Simulation summary

As measured, Na2Cu(OH)4 (Pna21) has a volume of 9.28 Å³/atom (diffraction). According to DFT (r2SCAN), Na₂Cu(OH)₄ (space group #14) has a cell volume per atom of 9 A^3/atom. At the DFT (r2SCAN) level, K2MgPb (space group P4/nmm) shows a cell volume per atom of 44 A^3/atom. At the rev-vdW-DF2 level, Ca2Pt3Ga (space group R-3m) shows a cell volume per atom of 19 A^3/atom. In experiments on ThGeO4 (I41/amd), the volume is 14.24 Å³/atom (diffraction). At the DFT (PBEsol) level, scheelite-type ThGeO₄ shows a cell volume per atom of 13 A^3/atom. At the DFT (r2SCAN) level, Y₃Co₆Sn₅ (space group #71) shows a cell volume per atom of 19 A^3/atom. At the DFT (r2SCAN) level, KCu₄As₂ (space group #166) shows a cell volume per atom of 18 A^3/atom. According to r2SCAN+U+rVV10, Ni₄CrCl₁₀ (space group #2) has a cell volume per atom of 20 A^3/atom. At the r2SCAN+rVV10 level, Cs₄Fe₂O₃Se₂ (space group #164) shows a cell volume per atom of 28 A^3/atom. According to DFT (PBE), HfTaIr (space group #129) has a cell volume per atom of 19 A^3/atom. At the hybrid DFT (HSE06) level, KYBe₂F₈ (space group #155) shows a cell volume per atom of 15 A^3/atom. In experiments on NaMnO2 (C2/m), the volume is 10.70 Å³/atom (diffraction). At the r2SCAN+U level, alpha-NaMnO₂ (space group #12) shows a cell volume per atom of 11 A^3/atom. At the r2SCAN+U level, NaVF₃ (space group #182) shows a cell volume per atom of 14 A^3/atom.